{"formula": "SiC", "sg": "Cm", "xc": "RPBE+D3", "calculated energy gap [eV]": 0.00, "observed": "SiC (phase not stated): band gap = 3.05 eV (one of several polytypes)"}
{"formula": "MnFe3Pd2Pt2", "sg": "P4mm", "case": "-3.6% uniaxial strain along [001], other dimensions held", "xc": "PBE", "calculated energy gap [eV]": 0.00}
{"formula": "Al4SbP3", "sg": "P-43m", "case": "uniaxially strained by -1% along [001]", "xc": "GW (G0W0@PBE)", "calculated energy gap [eV]": 1.11}
{"formula": "CrTaTe4", "sg": "P2/m", "case": "AFM, alternating (100) planes", "xc": "HSE06", "calculated energy gap [eV]": 0.00}
{"formula": "Zn3S2Se", "sg": "P3m1", "xc": "HSE06@PBE", "calculated energy gap [eV]": 2.45}
{"formula": "La2YLuO6", "sg": "P3m1", "case": "-2% biaxial strain in the (0001) plane", "xc": "B3LYP", "calculated energy gap [eV]": 5.37}
{"formula": "CuAu-ordered Ga2SbAs", "sg": "P-4m2", "xc": "mBJ", "calculated energy gap [eV]": 0.74, "observed": "GaAs0.5Sb0.5 (alloy, F-43m): band gap = 0.81 eV"}
{"formula": "YLuAl2O6", "sg": "P-3m1", "case": "under biaxial strain of -1.6% in the (0001) plane", "xc": "HSE06@PBE", "calculated energy gap [eV]": 5.50}
{"formula": "YScInN3", "sg": "P3m1", "case": "+1.5% biaxial strain in the (0001) plane", "xc": "PW91", "calculated energy gap [eV]": 1.22}
{"formula": "Si5CGe4", "sg": "R3m", "case": "+3% biaxial strain in the (0001) plane", "xc": "r²SCAN+SOC", "calculated energy gap [eV]": 0.00}
{"formula": "HfSi4C5", "sg": "P3m1", "xc": "HSE06@PBE", "calculated energy gap [eV]": 2.05}
{"formula": "MoSSe", "sg": "P-3m1", "case": "uniaxially strained by +4.5% along [0001]", "xc": "GW (G0W0@LDA)", "remark": "doubtful", "calculated energy gap [eV]": 1.41, "observed": "MoSSe (P3m1): band gap = 1.96 eV (film, 1 layer, 13 K, scanning tunnelling spectroscopy)"}
{"formula": "Zn2SSe", "sg": "P4/nmm", "xc": "PBEsol", "calculated energy gap [eV]": 0.00}
{"formula": "InAl4BN6", "sg": "P3m1", "xc": "HSE06", "calculated energy gap [eV]": 2.41}
{"formula": "alpha-CuInSe2", "xc": "B3LYP", "calculated energy gap [eV]": 0.86, "observed": "band gap = 1.06 eV (0 K)"}
{"formula": "YScGa6N8", "sg": "C2/m", "xc": "PBE0+D3(BJ)", "calculated energy gap [eV]": 1.71}
{"formula": "HfTa2NbC4", "sg": "P2/m", "case": "+3% [010]/[001] shear strain", "xc": "PBEsol", "calculated energy gap [eV]": 0.00}
{"formula": "W2S3Se", "sg": "P-3m1", "xc": "r²SCAN", "calculated energy gap [eV]": 0.81}
{"formula": "rock salt KF", "xc": "PBE", "calculated energy gap [eV]": 5.99, "observed": "band gap = 11.0 eV (rock-salt, approximate)"}
{"formula": "A15 Cr3Ge", "case": "uniaxially strained by -1% along [110]", "xc": "PBE", "calculated energy gap [eV]": 0.00, "observed": "unstrained Cr3Ge (A15, Pm-3n): band gap = 0 eV (a metal, no gap)"}
{"formula": "Lu2CdS4", "sg": "Fd-3m", "xc": "HSE06@PBE", "calculated energy gap [eV]": 2.09, "observed": "band gap = 2.5 eV (powder, 300 K, optical)"}
{"formula": "Y3Al2", "sg": "P42/mnm", "xc": "r²SCAN", "calculated energy gap [eV]": 0.00}
{"formula": "InGaSTe", "sg": "Pm", "xc": "PBE+D4", "calculated energy gap [eV]": 1.00}
{"formula": "In3P2As", "sg": "P3m1", "xc": "revPBE", "calculated energy gap [eV]": 0.20}
{"formula": "Sn3Al", "sg": "P-6m2", "xc": "revPBE", "calculated energy gap [eV]": 0.00}
{"formula": "Pb2SSe", "sg": "P4/mmm", "case": "uniaxially strained by +1% along [001]", "xc": "BLYP", "calculated energy gap [eV]": 0.63, "observed": "unstrained PbS0.5Se0.5 (alloy, Fm-3m): band gap = 0.33 eV (300 K)"}
{"formula": "Hf3ZrO8", "sg": "I-42m", "xc": "PBEsol", "calculated energy gap [eV]": 4.30}
{"formula": "AlN", "sg": "Fm-3m", "case": "under biaxial strain of -3% in the (001) plane", "xc": "HSE06@PBE", "calculated energy gap [eV]": 5.76, "observed": "unstrained AlN (adamantine, P63mc): band gap = 6.2 eV (300 K)"}
{"formula": "C", "sg": "R-3m", "case": "uniaxially strained by +1% along [1-100]", "xc": "LDA (VWN)", "calculated energy gap [eV]": 0.00, "observed": "unstrained C (diamond, Fd-3m): band gap = 5.45 eV (298 K)"}
{"formula": "SnSi3O8", "sg": "Cmmm", "case": "keeping the GeSi3O8 lattice", "xc": "PBEsol", "calculated energy gap [eV]": 4.02}
{"formula": "AgIn", "sg": "R-3m", "xc": "LDA+SOC", "calculated energy gap [eV]": 0.00}
{"formula": "KAgGeS3", "sg": "P21", "xc": "r²SCAN", "calculated energy gap [eV]": 2.36}